Calculated properties

| formula | symmetry | case | lab value | functional | remark | result |
|---|---|---|---|---|---|---|
| AgAl$_4$Co$_2$ | R3m, #160 | - | - | WC | - | calculated band gap 0.0 eV |
| InO$_3$Sb | R$\bar{3}$, #148 | - | - | HSEsol | - | calculated band gap 4.1 eV |
| GeSiSn$_2$ | Ama2, #40 | - | - | r2SCAN | - | lattice constant a 4.274 Å; lattice constant b 12.16 Å; lattice constant c 8.627 Å |
| EuRu2As2 | I4/mmm | (101) surface, 11.6 Å film | - | HSE06 | - | net moment 1.5 μB per atom |
| Ca$_2$CuGe$_3$Pt$_4$ | P$\bar{4}$m2, #115 | - | - | r2SCAN | - | lattice constant a 4.164 Å; lattice constant c 10.53 Å |
| Al$_2$In$_3$P$_5$(010) | C2/m, #12 | 3.7 Å film | Al2In3P5 (alloy, P63mc): band gap 2.23 eV (nanostructure, 300 K, photoluminescence) | HSE12+SOC | - | calculated band gap 0.9 eV |
| Mo$_2$TaTi(001) | Cmcm, #63 | 9.0 Å film | - | TM | - | density of states within about 0.2 eV of the Fermi level 1.012 states/eV per atom |
| Al$_6$CoGa$_2$(10$\bar{1}$0) | P$\bar{6}$2m, #189 | 17.8 Å film | - | r2SCAN | - | work function 4.3 eV |
| Ag$_2$BaGeS$_2$Se$_2$ | Fmm2, #42 | - | - | r2SCAN | - | density 5.323 g/cm³; mean distance to the nearest neighbour 2.500 Å; lattice constant a 9.783 Å; lattice constant b 10.00 Å; lattice constant c 8.261 Å; mean distance from S to its nearest neighbour 2.219 Å |
| TaW$_2$ | I4/mmm, #139 | neutral N$_{\mathrm{i}}$ center, 27-atom cell, W-rich | - | PBEsol | - | defect formation energy -1.0 eV |
| CuTi$_3$ | Pm$\bar{3}$m, #221 | W$_{\mathrm{Ti}}$ center, 1 in 24 | - | PBEsol | - | density of states within about 0.4 eV of the Fermi level 1.393 states/eV per atom |
| Ca$_2$Se$_4$SrY | P2/m, #10 | neutral Sr$_{\mathrm{Ca}}$ center (site 2 of 2), 32-atom cell, from the pure elements | - | HSE06 | doubtful: it includes the strain energy of another functional's geometry | defect formation energy 0.1 eV |
| Li$_2$RaS$_4$Si(100) | I$\bar{4}$2m, #121 | 6.6 Å film | - | HSE06 | - | calculated smallest direct gap 3.732 eV |
| CrIr$_2$Rh | Ama2, #40 | - | - | MS-B86bl | - | calculated band gap 0.0 eV |
| Nb$_2$Ru(10$\bar{1}$0) | P$\bar{3}$m1, #164 | 11.7 Å film | - | HSE06 | doubtful: it includes the strain energy of another functional's geometry | surface energy 2.9 J/m² |
| V6CrOsRu4 | Immm | - | - | HSE06 | - | energy of formation -0.3 eV per atom |
| Ge$_2$O$_{12}$Y$_5$ | C2/m, #12 | Ti$_{\mathrm{Y}}$ center (site 2 of 3), 1 in 10 | - | HSE06 | - | density of states within about 0.4 eV of the Fermi level 0.227 states/eV per atom; spin polarisation near the Fermi level -42.47 %; net spin moment of the cell 1 μB; largest spin moment on one atom 0.173 μB |
| CdCs$_2$K$_2$P$_2$(11$\bar{2}$0) | R$\bar{3}$m, #166 | 11.5 Å film | - | HSE06 | - | calculated smallest direct gap 1.064 eV |
| CoLa$_6$Rh(10$\bar{1}$0) | R$\bar{3}$, #148 | 9.7 Å film | - | r2SCAN | - | density of states within about 0.2 eV of the Fermi level 1.169 states/eV per atom |
| Cd$_2$Mg$_2$S$_5$Zn | Cm, #8 | - | - | r2SCAN+SOC | doubtful: it includes the strain energy of another functional's geometry | energy of formation -1.2 eV per atom |
| AuNi$_3$Zn$_2$ | P4/mmm, #123 | - | - | SevenNet-0 (machine-learned potential) | doubtful: it relaxed to a cell whose proportions differ from the given one's by over 8% | volume 13 Å³ per atom |
| FeGaMn | I4mm, #107 | - | - | PET-OMat-S (machine-learned potential) | - | elastic constant C44 118.3 GPa; Poisson's ratio (Hill average) 0.217; longitudinal speed of sound in a polycrystal 5.295 km/s; transverse speed of sound in a polycrystal 3.183 km/s; elastic Debye temperature 462.0 K |
| S$_3$Sc$_2$(010) | Fddd, #70 | 7.7 Å film | - | HSE06 | - | surface energy 0.5 J/m² |
| In$_2$Ti$_3$(0001) | R$\bar{3}$m, #166 | 14.6 Å film | - | PBEsol | - | density of states within about 0.2 eV of the Fermi level 0.964 states/eV per atom; spin polarisation near the Fermi level -15.92 %; largest spin moment on one atom 0.712 μB |
| AsMnPd$_5$ | P4/mmm, #123 | - | - | r2SCAN | - | density of states within about 0.4 eV of the Fermi level 0.307 states/eV per atom; spin polarisation near the Fermi level 25.00 %; largest spin moment on one atom 4.345 μB |
| F$_2$HNa | Pnnm, #58 | neutral V$_{\mathrm{H}}$ center, 32-atom cell | - | PBEsol+SOC | - | net spin moment of the cell 1 μB; largest spin moment on one atom 0.446 μB; largest orbital moment on one atom, in size 0.005 μB |
| Rh2NiInB | P4/mmm | neutral In-on-Rh antisite, 30-atom cell | - | HSE06 | - | density of states within about 0.4 eV of the Fermi level 0.303 states/eV per atom |
| B$_2$CoFeLa | I$\bar{4}$m2, #119 | neutral Co$_{\mathrm{B}}$ center, 25-atom cell | - | PBEsol | doubtful: the average over energy may be far from the value at the Fermi level itself, and can even change the other way | density of states within about 0.4 eV of the Fermi level 0.835 states/eV per atom |
| Al$_2$AuSc$_3$ | P4/mmm, #123 | - | - | r2SCAN | - | bulk modulus 91 GPa |
| Al$_3$BN$_2$P$_2$(11$\bar{2}$0) | P3m1, #156 | 6.6 Å film | - | HSE06 | - | calculated band gap 2.5 eV |
| Cl$_6$MnNaTl$_2$ | I4/m, #87 | neutral V$_{\mathrm{Cl}}$ center (next to 1 Mn), 30-atom cell, from the pure elements | - | PET-OMat-S (machine-learned potential) | - | defect formation energy 1.1 eV |
| Ba$_2$MoS$_4$ | I4/mmm, #139 | - | - | PBEsol+DMFT | - | largest lasting moment of a d shell in the paramagnet 0.673 μB; largest instantaneous moment of a d shell 1.919 μB; mass enhancement of the quasiparticles 1.517 |